{"compound": "orthorhombic PdSiSe", "space_group": "Pca21", "method": "DFT (r2SCAN)", "elastic Debye temperature [K]": 386.0}
{"compound": "cubic TaNbNiAl", "space_group": "F-43m", "system": "at the lattice parameters of TaMoNiAl", "method": "r²SCAN+rVV10", "net moment [μB per atom]": 0.00}
{"compound": "monoclinic AgBSe2", "space_group": "C2/c", "method": "DFT (r2SCAN)", "lattice constant a [Å]": 7.903, "lattice constant b [Å]": 8.222, "lattice constant c [Å]": 5.553, "density [g/cm³]": 6.018, "mean distance to the nearest neighbour [Å]": 2.243, "β of the conventional cell [°]": 122.2}
{"compound": "monoclinic Ge6SSe2Te3", "space_group": "C2/m", "system": "pressure: 1 GPa", "method": "DFT (r2SCAN)", "lattice constant a [Å]": 21.02, "lattice constant b [Å]": 4.058, "lattice constant c [Å]": 6.992, "density [g/cm³]": 5.950, "mean distance to the nearest neighbour [Å]": 2.808, "shortest distance from Se to its first shell of neighbours [Å]": 2.792}
{"compound": "tetragonal VCu3", "space_group": "P4/mmm", "method": "MACE-MPA-0 (machine-learned potential)", "volume [Å³ per atom]": 12.3}
{"compound": "wurtzite LiBr", "space_group": "P63mc", "system": "at 3 GPa", "experiment": "LiBr (Fm-3m) at ambient pressure: optical gap 7.2 eV (lowest absorption peak)", "method": "HSE06@PBE", "calculated band gap [eV]": 6.36}
{"compound": "hexagonal Ti2PtCuAl2", "space_group": "P-6m2", "system": "uniaxial strain ε = -1.6% along [1-100]", "method": "DFT (r2SCAN)", "volume [Å³ per atom]": 14.9}
{"compound": "tetragonal In4BiS3", "space_group": "I4/mmm", "method": "PET-MAD-S 1.6 (machine-learned potential)", "remark": "without LO-TO splitting", "top optical phonon [cm⁻¹]": 200}
{"compound": "hexagonal Ti4C2PSe", "space_group": "P-6m2", "method": "vdW-DF-cx", "remark": "doubtful: it includes the strain energy of another functional's geometry", "energy of formation [eV per atom]": -1.14}
{"compound": "rock-salt KCl", "experiment": "highest zone-centre phonon 145.4 cm⁻¹", "method": "DFT (PBEsol)", "remark": "without LO-TO splitting", "top optical phonon [cm⁻¹]": 139}
{"compound": "monoclinic CCl3F3Ge", "space_group": "C2/m", "system": "uniaxial strain ε = +3% along [100]", "method": "r²SCAN+D3(BJ)", "volume [Å³ per atom]": 22.1}
{"compound": "tetragonal PtMn", "space_group": "P4/mmm", "method": "PBEsol+SOC", "remark": "doubtful: the run may have ended in a false, metastable or unconverged electronic or spin state", "density of states within about 0.4 eV of the Fermi level [states/eV per atom]": 0.659}
{"compound": "orthorhombic AgLiIn2Te4", "space_group": "Aem2", "method": "DFT (r2SCAN)", "mean electron mass [electron masses]": 0.12}
{"compound": "monoclinic Sc2Zr3Co2", "space_group": "C2/m", "system": "pressure: 3 GPa", "method": "DFT (r2SCAN)", "density of states within about 0.2 eV of the Fermi level [states/eV per atom]": 1.052}
{"compound": "orthorhombic Y3Sc2GaN6", "space_group": "Pmm2", "method": "DFT (PBEsol)", "calculated smallest direct gap [eV]": 0.262}
{"compound": "monoclinic C2H4O2SSe", "space_group": "Pc", "system": "pressure: 4.5 GPa", "method": "rVV10", "remark": "without LO-TO splitting", "top optical phonon [cm⁻¹]": 3153}
{"compound": "monoclinic Nb4Ni3Rh5", "space_group": "Pm", "method": "SevenNet-0 (machine-learned potential)", "shear modulus (Hill average) [GPa]": 28.13, "Young's modulus (Hill average) [GPa]": 80.79, "Poisson's ratio (Hill average)": 0.436, "longitudinal speed of sound in a polycrystal [km/s]": 4.973, "transverse speed of sound in a polycrystal [km/s]": 1.675, "elastic Debye temperature [K]": 231.8}
{"compound": "Cu4In3Bi", "space_group": "Cm", "method": "DFT (r2SCAN)", "density [g/cm³]": 8.762, "mean distance to the nearest neighbour [Å]": 2.601}
{"compound": "LaScPd2InGa", "space_group": "Cm", "method": "DFT (r2SCAN)", "remark": "doubtful: the average over energy may be far from the value at the Fermi level itself, and can even change the other way", "density of states within about 0.4 eV of the Fermi level [states/eV per atom]": 0.649}
{"compound": "triclinic C16H16N2S4", "space_group": "P-1", "system": "pressure: 4 GPa", "method": "r²SCAN+D3(BJ)", "mean electron mass [electron masses]": 1.58}
{"compound": "Y3CoZn2Al3", "space_group": "P-62m", "method": "SevenNet-l3i5 (machine-learned potential)", "elastic constant C44 [GPa]": 40.91, "Poisson's ratio (Hill average)": 0.329, "longitudinal speed of sound in a polycrystal [km/s]": 4.748, "transverse speed of sound in a polycrystal [km/s]": 2.398, "elastic Debye temperature [K]": 295.8}
{"compound": "hexagonal Zn4AlGaO7", "space_group": "P63/mmc", "system": "(0001) in-plane biaxial strain of +1.5%", "method": "DFT (r2SCAN)", "lattice constant a [Å]": 3.213, "lattice constant c [Å]": 32.65, "density [g/cm³]": 5.352, "mean distance to the nearest neighbour [Å]": 1.960, "shortest distance from Zn to its first shell of neighbours [Å]": 1.970, "longest distance from Zn to its first shell of neighbours [Å]": 1.976}
{"compound": "tetragonal PbLa2Nb2O9", "space_group": "I4/mmm", "method": "DFT (PBEsol)", "mean electron mass [electron masses]": 0.43}
{"compound": "hexagonal InBi2", "space_group": "P6/mmm", "system": "uniaxial ε_[1-100] = +1.6%, ε⊥ = 0", "method": "DFT (PBEsol)", "calculated band gap [eV]": 0.00}
{"compound": "monoclinic FeTi2Si2", "space_group": "C2/m", "system": "(001) in-plane biaxial strain of -3%", "method": "DFT (r2SCAN)", "longest distance from Fe to its first shell of neighbours [Å]": 2.306, "strain normal to the (001) plane [%]": 1.738}
{"compound": "trigonal Ge5Si10C", "space_group": "P3m1", "system": "(0001) in-plane biaxial strain of +2%", "method": "hybrid DFT (HSE06)", "calculated band gap [eV]": 0.00}
{"compound": "orthorhombic PtCu3", "space_group": "Pmm2", "method": "DFT (PBEsol)", "longest distance from Cu to its first shell of neighbours [Å]": 2.736}
{"compound": "Ca4Pd2Au", "space_group": "R-3m", "method": "DFT (r2SCAN)", "energy of formation [eV per atom]": -0.64}
{"compound": "tetragonal Zn5In2S8", "space_group": "I-4m2", "method": "mBJ", "mean electron mass [electron masses]": 0.28}
{"compound": "monoclinic HfSn2S5Se", "space_group": "Cm", "method": "rev-vdW-DF2", "mean electron mass [electron masses]": 1.00}
{"compound": "orthorhombic C2H6Br5SeTa", "space_group": "Cmc21", "system": "(100) in-plane biaxial strain of -0.8%", "method": "r²SCAN+rVV10", "hole mass (harmonic mean over directions) [m_e]": 2.097, "energy relative to the unstrained cell [meV/atom]": 0.196, "mean in-plane stress, positive in tension [GPa]": -0.192}
{"compound": "orthorhombic CaMg2NiSe4", "space_group": "Fmmm", "method": "hybrid DFT (HSE06)", "net moment [μB per atom]": 0.00}